{"formula": "Al8Nb3Ti", "sg": "P4/mmm, #123", "case": "pH: 7", "xc": "a Pourbaix diagram (r2SCAN, with tabulated energies of ions and oxides)", "Pourbaix decomposition energy at pH 7 and 0 V [eV/atom]": 3.74, "fraction of atoms, not counting oxygen and hydrogen, that pass into solution or the gas phase at pH 7 and a potential of 0 V [%]": 0.00, "V(O-containing solid products)/V(parent) at pH 7, E = 0 V": 2.5}
{"formula": "Rh3Pt4As8P6", "sg": "P21/c", "case": "pH: 7", "xc": "a Pourbaix diagram (r2SCAN, with tabulated energies of ions and oxides)", "Pourbaix decomposition energy at pH 7 and 0 V [eV/atom]": 0.52, "fraction of atoms, not counting oxygen and hydrogen, that pass into solution or the gas phase at pH 7 and a potential of 0 V [%]": 29, "V(O-containing solid products)/V(parent) at pH 7, E = 0 V": 0.0}